* fluorite CaF2: DFT-LDA V/N 12.6 Å³/atom; vs experimental value: volume 13.50 Å³/atom (100 K, diffraction)
* ordered Sn0.5Ge2.5C [Cmm2, no. 35], at 8 GPa: PET-OMat-S (machine-learned potential) (remark: doubtful: it relaxed to a cell whose proportions differ from the given one's by over 8%) lowest zone-centre optic mode frequency (negative when imaginary) 50.76 cm-1
* Ag4Au2TaNbS8 [P-4m2, no. 115], -1% biaxial strain in the (001) plane: HSE06 hybrid DFT computed band gap 2.17 eV
* La2CuGaAl6 [P4mm]: PET-OMat-S (machine-learned potential) (remark: without LO-TO splitting) highest-frequency Γ mode without LO–TO splitting 335 cm-1
* intermetallic SrYZn [I4/mmm, no. 139]: PET-OMAD-S (machine-learned potential) C44 14.13 GPa, Poisson's ratio ν_H in the Hill approximation 0.296, polycrystalline longitudinal elastic wave velocity v_l 3.373 km s⁻¹, transverse acoustic velocity v_T in polycrystalline form 1.815 km s⁻¹, Debye temperature from elastic wave velocities 192.5 K
* KAgSe [P4/nmm], +1.8% shear strain between [001] and [110]: DD-r2SCANH computed band gap 1.90 eV
* intermetallic Ir7Sn [Fm-3m, no. 225]: r2SCAN meta-GGA volumetric mass density 20.57 g/cm3, mean NN distance 2.754 Å, lattice parameter a 7.790 Å, average distance from the Sn site to its 12 nearest neighbors 2.754 Å
* Zr3SSe5 [P3m1, no. 156]: rev-vdW-DF2 computed min. direct gap 0.883 eV
* Ga3AlP3N [Amm2]: PET-OMAD-S (machine-learned potential) lowest zone-centre optic mode frequency (negative when imaginary) 70.93 cm-1
* ScSb2InO6 [R3, no. 146]: r2SCAN meta-GGA (remark: doubtful) direction-averaged hole mass m_h (harmonic mean) 2.171 m_e, isotropic shear modulus μ (Hill approximation) 31.18 GPa, aggregate Young's modulus Y (VRH) 83.48 GPa, C11 177.8 GPa, C12 101.2 GPa, C13 43.80 GPa
* double perovskite Sr2AlTaO6 [Fm-3m], +2% biaxial strain in the (110) plane: r2SCAN meta-GGA strain energy E_s 11.11 meV atom⁻¹, mean in-plane stress (negative in compression) 7.285 GPa
* cesium potassium thallium hydride (CsK2Tl2H5) [C2/m, no. 12]: HSE12s+SOC computed band gap 0.34 eV